In the lab, unstrained Cs2TeCl6 (Fm-3m) shows an optical gap of 3.15 eV (powder, 300 K, UV-vis absorption). At the GLLB-SC level, vacancy-ordered double perovskite Cs2TeCl6 (+1% biaxial strain in the (001) plane) shows a theoretical band gap of 4.19 eV.
At the PBE0 level, Na2TaNbO6 (sodium tantalum niobium oxide) (space group Fm-3m) shows a theoretical band gap of 3.99 eV.
Experiment gives AlCu (body-centered orthorhombic) a band gap of 0 eV (metallic, no gap). According to r²SCAN, the Al-Cu compound AlCu (space group R-3m) has a theoretical band gap of 0.00 eV.
At the GFN1-xTB (tight binding) level, NbWMo2S8 (niobium tungsten molybdenum sulfide) (space group P3m1) (+2.25% biaxial strain in the (0001) plane) shows a theoretical band gap of 0.00 eV.
Experimentally, InTe (I4/mcm) at ambient pressure has a band gap of 0.22 eV (polycrystal, optical absorption). According to PBE+D3, InTe (indium telluride) (space group Fm-3m) (at 3 GPa) has a theoretical band gap of 0.00 eV.
When unstrained MoO3 (Pnma) is measured, the optical gap is 3.05 eV (direct edge, optical spectra). According to PBE0@PBE, α-MoO3 (space group Pnma) (+1.8% shear strain between [010] and [100]) has a theoretical band gap of 4.04 eV.
In experiments on CuGaTe2 (phase not stated), the band gap is 1.23 eV (298 K, direct). According to rev-vdW-DF2, CuGaTe2 (copper gallium telluride) (space group R3m) has a theoretical band gap of 0.00 eV.
At the HSE06@PBE level, AlB2N3 (space group C2/m) (at 0.5 GPa) shows a theoretical band gap of 4.44 eV.
When GaP (wurtzite, P63mc) is measured, the band gap is 2.13 eV (nanostructure, 4 K). At the HSE06+D3(BJ) level, wurtzite GaP (space group P6_3mc) shows a theoretical band gap of 2.10 eV.
At the HSE level, KInBrI (space group R3m) (at 1.5 GPa) shows a theoretical band gap of 3.19 eV.
According to r²SCAN, InAl3O6 (space group R-3) has a theoretical band gap of 4.56 eV.
According to PBEsol0, Cd3ZnS4 (cadmium zinc sulfide) (space group P-43m) has a theoretical band gap of 2.87 eV.
At the HSE06@PBE level, NaAgCl2 (sodium silver chloride) (space group Amm2) shows a theoretical band gap of 3.11 eV.
According to GGA-PBE, Ti2Sn3O10 (titanium tin oxide) (space group Cmmm) (+4.5% shear strain between [001] and [010]) has a theoretical band gap of 1.64 eV.
According to GGA-PBEsol, Ge2Si3 (space group C2/m) (-1% biaxial strain in the (001) plane) has a theoretical band gap of 0.30 eV.
At the HSE level, a 2D slab of BAs shows a theoretical band gap of 1.16 eV.
According to DFT-LDA, a 2D slab of HfZrSeS3O2 (+1% biaxial strain in its plane) has a theoretical band gap of 1.06 eV.
According to HSE06@PBE, GeSi2N4 (space group Pm) has a theoretical band gap of 5.37 eV.
At the HSEsol level, B20 CoSi (space group P2_13) (-4.5% biaxial strain in the (001) plane) shows a theoretical band gap of 0.00 eV.
According to r²SCAN, FeNiB2 (iron nickel boride) (space group Pmc2_1) (-2.25% uniaxial strain along [100]) has a theoretical band gap of 0.00 eV.
According to HSE06@PBE, a 2D slab of GeS (+2% biaxial strain in its plane) has a theoretical band gap of 2.59 eV.
When unstrained BeS (F-43m) is measured, the band gap is 5.5 eV. According to PBE0@PBE, zinc blende BeS (-2% uniaxial strain along [001]) has a theoretical band gap of 4.56 eV.
When unstrained InSb (cubic, F-43m) is measured, the band gap is 0.18 eV (300 K). At the revPBE+D3(BJ) level, InSb (indium antimonide) (space group Pmmn) (+1% biaxial strain in the (100) plane) shows a theoretical band gap of 0.00 eV.
According to DFT-LDA, Fe4SnGe7 (space group Amm2) (+2% biaxial strain in the (100) plane, other dimensions held) has a theoretical band gap of 0.00 eV.
As measured, CdS (F-43m) has a band gap of 2.4 eV (zincblende, 300 K, direct). At the PBEsol0 level, zinc blende CdS (space group F-43m) shows a theoretical band gap of 2.68 eV.
According to vdW-DF-cx, Lu2ZrN2S2 (space group P-6m2) (on the lattice of Y2ZrN2S2) has a theoretical band gap of 0.71 eV.
At the DFT-LDA level, P2OSe2 (space group P4/nmm) (on the lattice of As2OSe2) shows a theoretical band gap of 0.00 eV.
According to GGA-PBEsol, BaLaTi2O6 (barium lanthanum titanium oxide) (space group Fm-3m) (on the lattice of BaLaFe2O6) has a theoretical band gap of 0.00 eV.
According to PW91, HgGeSe2 (space group Pmn21) (remark: doubtful: the k-points may have missed a band edge, or a crossing of bands) has a theoretical band gap of 0.43 eV.
According to r²SCAN, GaB3N2P2 (space group P3m1) has a theoretical band gap of 0.00 eV.
As measured, Cd0.5Zn0.5S0.5Se0.5 (wurtzite, P63mc) has a band gap of 2.45 eV (film, 300 K, optical transmission). At the HSE06@PBE level, CdZnSSe (space group Pmm2) (+1.6% biaxial strain in the (001) plane, other dimensions held) shows a theoretical band gap of 1.67 eV.
According to GGA-PBE, CdMg4O5 (cadmium magnesium oxide) (space group Cm) has a theoretical band gap of 1.95 eV.